Computed values

Crystal  Space group  System  Theory  Calculated band gap [eV]  observed
Mn2AlB2 MAB phase  -  +1% isotropic strain within the (001) plane  BEEF-vdW  0.00  unstrained Mn2AlB2 (Cmmm): band gap = 0 eV (metallic, no gap)
YTeBr  Pmmn, no. 59  +2% biaxial strain parallel to (001), zero out-of-plane strain  evGW0@PBEsol  2.68  -
FeO2  P42nm, no. 102  -  PBE0  1.96  -
Mo2Se3Te  P-6m2, no. 187  -  evGW@r²SCAN  1.15  Mo2Se3Te (alloy, P63/mmc): optical gap = 1.42 eV (1 layer, photoluminescence peak)